formula & space group & case & method & remark & total magnetic moment per atom [μB/atom] & experimental value \\
\hline
MgCrZn4 & P63mc & - & PBE & - & 0.64 & - \\
Ru$_2$SrBaO$_6$ & Amm2 & +1.5% strain along [100], no Poisson relaxation & PBE & doubtful & 0.10 & - \\
FeCl$_2$ (ferrous chloride) & C2/m & biaxially strained by +3% in the (001) plane & rev-vdW-DF2 & not the ground state & 0.00 & unstrained FeCl2 (R-3m): saturation moment per atom 1.467 μB (single crystal, in a saturating field, 4.2 K, saturation magnetisation above the metamagnetic transition) \\
Mn$_2$LiKO$_4$ & Pmm2 & - & PBEsol & - & 1.00 & - \\
Cr$_2$Hg$_4$As$_3$I$_3$ & Pm & biaxially strained by -1.5% in the (100) plane & PBEsol & - & 0.66 & - \\
Cu$_2$AgCo & P4/mmm & - & PBEsol & - & 0.42 & - \\
BaMn$_2$As$_2$ (barium manganese arsenide) & I4/mmm & in the ferromagnetic phase & PBEsol & - & 0.70 & - \\
WZrMn$_2$O$_8$ & Amm2 & - & r2SCAN & - & 0.67 & - \\
MnNa$_2$C$_2$O$_6$ & P2$_1$/c & - & PBE+U & - & 0.00 & - \\
Al$_2$Pt$_6$Gd$_2$P & Amm2 & - & PBE+U & - & 0.00 & - \\
Fe3Pt5 & Pm & - & WC & - & 1.25 & - \\
cubic manganese(III) oxide & - & - & PBE & - & 1.60 & - \\
CrNb$_2$HfC$_4$ & R3m & - & optB88-vdW & - & 0.24 & - \\
CuCd$_2$MgO$_4$ & P3m1 & - & r2SCAN & - & 0.12 & - \\
Fe$_7$Nb$_6$ μ phase & - & biaxially strained by +1% in the (0001) plane & PBE & - & 0.67 & - \\
Bi$_2$VMnBr$_2$ & Pm & - & LDA & not the ground state & 0.93 & - \\